Formula; Space group; Case; Method; Remark; Result; measured
wurtzite CdS; -; -; DFT (PBE); -; electron effective mass 0.12 m_e; electron mass = 0.21 m_e (wurtzite, 300 K)
h-MgO; P6_3/mmc, No. 194; -; WC; doubtful: it includes the strain energy of another functional's geometry; ΔE relative to R-3m 4.92 meV atom⁻¹; -
rock salt PbTe; -; +0.5% (001) biaxial strain; GFN1-xTB (tight binding); -; "ΔE vs. the undeformed cell 1.462 meV atom⁻¹; average in-plane stress (tensile positive) 1.491 GPa"; -
33R-SiC; R3m; +3% uniaxial strain along [11-20], other dimensions held; DFT (r2SCAN); -; "hole conductivity effective mass (directional harmonic mean) 0.553 m_e; ΔE vs. the undeformed cell 14.29 meV atom⁻¹; tension-positive uniaxial stress 14.47 GPa"; unstrained SiC (6H, P63mc): hole mass = 1 m_e (single overall value)
BaMnSTe; Pmm2; -; DFT (PBEsol); -; magnetic moment 1.16 μ_B/atom; -
monoclinic Sn3Sr2BaO6; C2, No. 5; cell parameters taken from BaSr2Co3O6; hybrid DFT (HSE06); doubtful: the gap is so narrow that the bands may be crossed or inverted; calculated bandgap energy 0.02 eV; -
Ag; Fm-3m; -; DFT (PBEsol); -; "DOS at the Fermi level 0.279 states/eV per atom; avg. Fermi velocity vF 13.86 10⁵ m/s"; -
tetragonal AlCuO2; P4/mmm, No. 123; -; LDA (VWN); -; "density of states N(E) averaged over approximately EF ± 0.2 eV 0.251 states/eV per atom; avg. Fermi velocity vF 1.817 10⁵ m/s"; -
CsGaF4; I-4m2; -; SCAN; -; hole conductivity effective mass (directional harmonic mean) 5.491 m_e; -
half-Heusler YPdBi; F-43m; -; DFT (r2SCAN); -; lowest ω_opt(Γ) (< 0 if imaginary) 126.4 cm^-1; -
orthorhombic GeSi2O6; C222, No. 21; under biaxial strain of +1.6% in the (010) plane, other dimensions fixed; HSE06@PBE; -; calculated lowest direct band-gap energy E_dir 6.207 eV; -
B2 MnPd; Pm-3m, No. 221; -; DFT (PBEsol); not the ground state; "intraband plasma frequency ωp (isotropic average) 6.580 eV; orientation-averaged ρλ product 8.118 10⁻¹⁶ Ω m²"; -
VO2(B); C2/m; +1% biaxial strain in the (100) plane; DFT (PBE); -; volume per atom 11.5 Å3/atom; unstrained VO2 (C2/m): volume = 11.42 Å³/atom (diffraction)
tetragonal PbZnO2; P4mm, No. 99; ε_[110] = +0.8%, uniaxial; rev-vdW-DF2; -; volume per atom 16.4 Å3/atom; -
Ba2CrVS6; P-3m1; -; WC; -; magnetic moment 0.26 μ_B/atom; -
Cd5ZnO6; Amm2; -; MACE-MPA-0 (machine-learned potential); -; volume per atom 15.3 Å3/atom; -
MgTiCo6C2; P4/mmm; +2% uniaxial strain along [100]; DFT (PBE); doubtful: the average over energy may be far from the value at the Fermi level itself, and can even change the other way; density of states N(E) averaged over approximately EF ± 0.2 eV 0.448 states/eV per atom; -
cubic perovskite AlYO3; Pm-3m, No. 221; -; DFT (PBE); -; hole conductivity effective mass (directional harmonic mean) 0.741 m_e; -
rhombohedral RuCdP2; R3m, No. 160; -; DFT (PBEsol); -; avg. Fermi velocity vF 3.683 10⁵ m/s; -
InGa2As3; I-4m2; -1.6% biaxial strain in the (001) plane; CHGNet 0.3.0 (machine-learned potential); -; "ΔE vs. the undeformed cell 0.975 meV atom⁻¹; average in-plane stress (tensile positive) -0.353 GPa"; -
cubic SnTiBa2O6; Fm-3m, No. 225; -; PBEsol+U; -; volume per atom 13.5 Å3/atom; -
tetragonal SnGeSi6; P-42m, No. 111; under 0.5 GPa pressure; GFN1-xTB (tight binding); -; lowest ω_opt(Γ) (< 0 if imaginary) 59.76 cm^-1; -
ZnGeBr6; -; isolated sheet; HSE06@PBE; -; ionisation energy 7.73 eV; -
α-Ge3N4; -; +1% (0001) biaxial strain; PET-OMat-S (machine-learned potential); -; volume per atom 13.0 Å3/atom; -